{"formula": "chromium germanium carbide MAX phase", "sg": "P6_3/mmc", "xc": "vdW-DF-cx", "remark": "in its own antiferromagnetic order", "magnetic moment [μ_B/atom]": 0.00}
{"formula": "orthorhombic BaCuO5Tm2", "sg": "Pnma", "xc": "revPBE+D3", "remark": "of the electrons alone, at long wavelengths", "index of refraction (n)": 2.51, "birefringence magnitude": 0.513}
{"formula": "rhombohedral As3Sn4", "sg": "R-3m", "xc": "HSEsol", "remark": "the same as without the splitting, since it is a metal in HSEsol", "highest zone-center phonon frequency with LO-TO splitting [cm⁻¹]": 177}
{"formula": "gallium(III) antimonide (GaSb)", "xc": "PBE0", "volume per atom [Å3/atom]": 28.8}
{"formula": "cubic Cs2F6KMn", "sg": "Fm-3m", "xc": "r²SCAN+D3", "calculated lowest direct bandgap [eV]": 1.20}
{"formula": "fluorite thorium(IV) oxide", "xc": "DFT (LDA)", "ΔHf [eV atom⁻¹]": -4.26, "experiment": "formation enthalpy -292 kcal/mol, or -4.22 eV/atom (fluorite)"}
{"formula": "cotunnite-type SnCl2", "sg": "Pnma", "xc": "HSE06, corrected for spin-orbit coupling", "calculated band gap Eg [eV]": 3.91, "experiment": "band gap 3.9 eV (300 K, diffuse reflectance)"}
{"formula": "aluminium antimonide (AlSb)", "xc": "DFT-PBEsol", "volume per atom [Å3/atom]": 29.2, "experiment": "volume 28.86 Å³/atom (diffraction)"}